Simulation summary

RbCl3 (P-1); PBE0-1/3; calculated widest gap near the Fermi level: 5.442 eV; calculated gap between filled and empty levels: 5.442 eV
wolframite-type ScTaO4; DD-RSH-CAM; calculated widest gap near the Fermi level: 7.124 eV; calculated gap between filled and empty levels: 7.124 eV
double perovskite Ba2MgMoO6, Cl dopant on an O site (ClO), 1 in 24; PBEsol; calculated widest gap near the Fermi level: 2.095 eV; calculated gap between filled and empty levels: 0.000 eV [expt.: undoped Ba2MgMoO6 (Fm-3m): band gap 2.7 eV (powder, diffuse reflectance)]
Cd7HgSe7Te (P3m1); HISS; calculated widest gap near the Fermi level: 0.879 eV; calculated gap between filled and empty levels: 0.879 eV
Ga7AlSe6S2 (P3m1); rVV10; calculated widest gap near the Fermi level: 0.558 eV; calculated gap between filled and empty levels: 0.558 eV
K4Cu2SbBi (Amm2), Si dopant on a Sb site (SiSb), 1 in 4; DD-RSH-CAM (remark: doubtful); calculated widest gap near the Fermi level: 0.764 eV; calculated gap between filled and empty levels: 0.764 eV
Rb3NaRu2O8 (P-3m1), Cl substituting for O (2-fold site), 1 in 24; HSE06 (remark: doubtful); calculated widest gap near the Fermi level: 2.352 eV; calculated gap between filled and empty levels: 2.352 eV
Ca3C3Cl2 (Cmcm); HSE06; calculated widest gap near the Fermi level: 2.009 eV; calculated gap between filled and empty levels: 2.009 eV
Al2PN (Cm), Zn substituting for Al (site 2 of 4), 16.7% Zn; PBEsol; calculated widest gap near the Fermi level: 1.113 eV; calculated gap between filled and empty levels: 0.000 eV
Ca2BiTaO6 (R-3), neutral missing Ca atom (VCa), 30-atom cell; HSE06; calculated widest gap near the Fermi level: 1.988 eV; calculated gap between filled and empty levels: 1.637 eV
Cd4Se3Te (Pm), As substituting for Se (site 3 of 3), 1 in 12; PBEsol; calculated widest gap near the Fermi level: 0.277 eV; calculated gap between filled and empty levels: 0.000 eV
CsCuS (Cmcm), neutral S on the Cu site (SCu), 36-atom cell; HSE06 (remark: doubtful: the k-mesh, or the interpolation on it, may be too coarse); calculated widest gap near the Fermi level: 2.601 eV